Calculations on the (10-10) surface of Er3PdCu (R3) with r²SCAN yield a surface energy of 1.2 J/m².
Calculations on K5(CN2)2Br (I4/mmm) with r²SCAN+rVV10 yield an energy of formation of -0.8 eV per atom.
With r²SCAN, we obtain for AlLa₃O₆ (Cmc2₁, No. 36) an energy of formation of -3.6 eV per atom.
Calculations on RbSrRu3RhAs4 (Pmm2) with r²SCAN yield a volume of 22 Å³ per atom.
Calculations on Sn₂Al₃Ru₈Ta₃ (2 1 0) (Pm3̄m, No. 221) with r²SCAN yield a surface energy of 2.7 J/m².
Calculations on Ta₄Cd₃HgO₁₄ (1 1 0) (C2/m, No. 12) with r²SCAN yield a surface energy of 0.9 J/m².
With r²SCAN, we obtain for Mo₃ScN₆ (P6₃/mcm, No. 193) an energy of formation of -0.9 eV per atom.
Calculations on ZnSiN₂ (Pmc2₁, No. 26) with DD-r²SCANH with spin-orbit coupling yield a calculated band gap of 4.9 eV.
Calculations on ilmenite NaSbO3 (R-3) with HSE yield a volume of 13 Å³ per atom. As measured, NaSbO3 (R-3) has a volume of 12.92 Å³/atom (diffraction).
Calculations on Ga₂Zr (1 0 0) (Cmmm, No. 65) with the study of adsorption in HSE06+D4 (starting from r²SCAN's structures) yield an adsorption energy of H by HSE06+D4 of -0.14 eV, an adsorption energy of N by HSE06+D4 of -0.81 eV and an adsorption energy of H less that of N by HSE06+D4 of 0.67 eV.
With RPBE, we obtain for AgNi₄Lu (1 1 1) (F4̄3m, No. 216) (remark: on the Ni side of (111), next to Ni) a barrier to splitting gaseous NH3 in RPBE of 0.58 eV, a barrier to splitting adsorbed NH3 in RPBE of 0.81 eV, a transition-state energy for splitting NH3 in RPBE of 0.58 eV and an energy of NH3's fragments side by side in RPBE of -0.64 eV.
Calculations on Mn₆LiGe₆ (P6/mmm, No. 191) with r²SCAN yield a shear modulus of 82 GPa and a Young's modulus of 202 GPa.
Calculations on Rb₂C₉ (P6/mmm, No. 191) with r²SCAN yield an energy of formation of 0.0 eV per atom.
Calculations on TaCoSr₂O₆ (Cm, No. 8) with HSE yield a calculated least direct gap of 2.96 eV and a calculated band gap with spin-orbit coupling of 2.96 eV.
Calculations on IrRhP (2 1 0) (Pnma, No. 62) with r²SCAN yield a work function of 5.0 eV.
With r²SCAN, we obtain for SnCu₃ (Cmcm, No. 63) a shear modulus of 48 GPa and a Young's modulus of 127 GPa. When SnCu3 (Cmcm) is measured, the shear modulus is 46.7 GPa (by the pulse-echo method) and the Young's modulus is 123.2 GPa (by the pulse-echo method).
With r²SCAN, we obtain for AgPt₇Y₆ (415̄0) (R3̄, No. 148) a work function of 3.4 eV.
With r²SCAN+rVV10, we obtain for CuGaCl4 (P-42c) a bulk modulus of 19 GPa.
Calculations on PtSr₂Ge₃ (Pmm2, No. 25) with r²SCAN yield an energy of formation of -0.8 eV per atom.
Calculations on SrSiF (R3̄m, No. 166) with r²SCAN+rVV10 yield an energy of formation of -2.3 eV per atom.
With r²SCAN, we obtain for a neutral nitrogen vacancy (V_N) in ZrAl₂MgN₄ (P3̄m1, No. 164) (N-rich) a defect formation energy of 3.7 eV.
Calculations on Ir₂Ba₃O₉ (R3̄c, No. 167) with r²SCAN yield a largest atomic moment of 0.95 μB, a magnetisation of 0.00 T and a lead of parallel spins over the best other order of -80 meV per magnetic atom.
Calculations on Cd4Te2SeS (Pc) with r²SCAN+rVV10 yield a net moment of 0.0 μB per atom.
With r²SCAN, Reuss's bound at 300 K, we obtain for double perovskite MgCa₂TeO₆ a Reuss bulk modulus at 300 K by r2SCAN of 133.2 GPa.
With r²SCANh, we obtain for Mn₄Ca₃₃GeO₃₈ (R3, No. 146) an energy of formation of -3.0 eV per atom.
Calculations on Ta₂SrRaO₇ (1 0 0) (Immm, No. 71) with r²SCAN yield a surface energy of 0.9 J/m².
Calculations on CuK₄Cl₅ (Cmcm, No. 63) with r²SCAN yield an energy of formation of -1.9 eV per atom.
Calculations on ordered Zr₀.₈Ti₀.₂C (R3̄m, No. 166) with r²SCAN yield a density of 6.28 g/cm³, an energy above competing phases of 40 meV/atom, a cohesive energy of 7.51 eV/atom and a states at Fermi level of 0.14 per eV per atom.
With the study of a defect (r²SCAN, against HSE06's band edges), we obtain for a hydrogen interstitial defect (Hᵢ) in In₂HgCu₂S₅ (Cm, No. 8) a defect's formation energy in mid-gap, under the growth that favours it of 1.07 eV.
With r²SCAN+U+rVV10, we obtain for CuO (1 0 0) (P4₂/mmc, No. 131) (remark: perhaps lowered by a distortion) a surface energy of 1.4 J/m².
With the study of adsorption in HSE06 (starting from r²SCAN's structures), we obtain for Ti₂PdO₆ (1 1 0) (P4₂/mnm, No. 136) an adsorption energy of H by HSE06 of -3.28 eV.
Calculations on the (100) surface of ThPtGe (F-43m) with r²SCAN (remark: may be polar) yield a surface energy of 1.4 J/m².